When Mg4ZnHgO6 [C2/m] is calculated with HSE06, the atomic volume is 10.3 Å^3/atom.
When OSn₂Ti₆ [P3̄m1] is calculated with HSE06, the mean density of states in a window of roughly ±0.2 eV centred on EF is 0.551 states/eV per atom.
We ran HISS on Cu₂Ge [Fm3̄m] and found that its mean density of states in a window of roughly ±0.2 eV centred on EF is 0.300 states/eV per atom and its average electron speed at the Fermi level is 13.11 10⁵ m/s.
When F₆HgSi [R3̄] is calculated with r2SCAN+rVV10, the orientationally averaged effective hole mass (harmonic average) is 2.626 m0.
When BeTe [F-43m] (-0.5% uniaxial strain along [001]) is calculated with PBEsol, the atomic volume is 22.0 Å^3/atom.
When Mg₅O₆Zn [P3̄m1] (+2.25% biaxial strain in the (0001) plane) is calculated with rigid-ion Morse (force field), the atomic volume is 9.7 Å^3/atom.
We ran SevenNet-0 (machine-learned potential) on NbRu2Al [Fm-3m] (+0.5% uniaxial strain along [111]) and found that its lowest ω_opt(Γ) (< 0 if imaginary) is 25.27 cm^-1.
Experimentally, LiO3Ta (R3c) has a volume of 10.57 Å³/atom (293 K, diffraction). We ran PBEsol on ferroelectric LiO₃Ta and found that its atomic volume is 10.5 Å^3/atom.
We ran PBEsol+U on Fe₂O₄Pb spinel (remark: not the ground state) and found that its net magnetic moment μ is 1.43 μB per atom.
We ran LDA on Ta2NbAsP2 [Amm2] and found that its enthalpy of formation is -0.91 eV per atom.
We ran HSE06 on GaTl₂Zr [I4/mmm] and found that its enthalpy of formation is -0.09 eV per atom.
When khatyrkite (Al₂Cu) is calculated with EAM (force field) (remark: without LO-TO splitting), the ω_max(Γ) is 302 cm^-1.
We ran PBEsol on AgInLa₄S₈ [F4̄3m] and found that its orientationally averaged effective hole mass (harmonic average) is 1.658 m0, its VRH shear modulus G is 17.38 GPa, its polycrystalline Young's modulus (Hill) is 47.28 GPa, its stiffness matrix element C11 is 77.78 GPa, its stiffness matrix element C12 is 45.48 GPa and its stiffness matrix element C44 is 18.26 GPa.
We ran PBEsol on CoMo₄Nb [Cmm2] and found that its atomic volume is 14.8 Å^3/atom.
When BRh [P6̄m2] is calculated with MS2, the (ρλ)_c is 24.38 10⁻¹⁶ Ω m².
When At₂Hg [P4₂/nmc] is calculated with r2SCAN+D3(BJ) (remark: without LO-TO splitting), the ω_max(Γ) is 118 cm^-1.
We ran HSE06 on CdGeO₄Pb [Pmc2₁] (+1.6% biaxial strain in the (100) plane) and found that its atomic volume is 14.3 Å^3/atom.
When Al₂As₂InN [P3m1] (-1.5% biaxial strain in the (0001) plane, other dimensions held) is calculated with r2SCANh (remark: doubtful: the k-mesh, or the interpolation on it, may be too coarse), the theoretical band-gap energy is 0.20 eV.
We ran r2SCAN on Pd3Cu [Pmm2] and found that its atomic volume is 14.2 Å^3/atom.
We ran PBEsol on BaSrZn₄ [Immm] and found that its Debye temperature from elastic wave velocities is 180.3 K.
We ran PBEsol on CaO₆TiY₂ [R3] and found that its stiffness matrix element C33 is 165.9 GPa, its stiffness matrix element C44 is 62.62 GPa, its Poisson's ratio νH in the Hill approximation is 0.299, its polycrystalline P-wave velocity is 6.910 km/s, its S-wave velocity of the polycrystalline material is 3.701 km/s and its Debye temperature from elastic wave velocities is 524.0 K.
When Na2CaMgAs2 [P-4m2] is calculated with r2SCAN, the D_calc is 2.761 g/cc, the average nearest-neighbor distance is 2.846 Å, the cell length a is 4.663 Å, the c is 7.195 Å and the mean Na-site bond distance (CN = 14) is 3.602 Å.
We ran HSE06 on AuLaPtZn [R3m] (on the lattice of MgLaPtAu) and found that its theoretical band-gap energy is 0.00 eV.
When Ge₄Pb₇Si [P3m1] is calculated with r2SCAN, the D_calc is 7.399 g/cc, the average nearest-neighbor distance is 2.743 Å, the cell length a is 4.283 Å, the c is 24.99 Å and the mean Pb-site bond distance (CN = 4) is 2.950 Å.